Computed values

DFT-PBEsol gives GaAl2Bi3 (Imm2) a bulk modulus B$_{0}$ of 43 GPa.

DFT-PBEsol predicts that hexagonal Ag3 As1 (P6$_{3}$/mmc) has a bulk modulus B$_{0}$ of 96 GPa.

MACE-MPA-0 (machine-learned potential) gives orthorhombic Co1 Ni2 Pt1 (Pmmm) a bulk modulus B$_{0}$ of 208 GPa.

DFT-PBEsol predicts that fcc Co has a bulk modulus B$_{0}$ of 248 GPa. Measurements on Co (Fm-3m) find a bulk modulus of 182 GPa (300 K).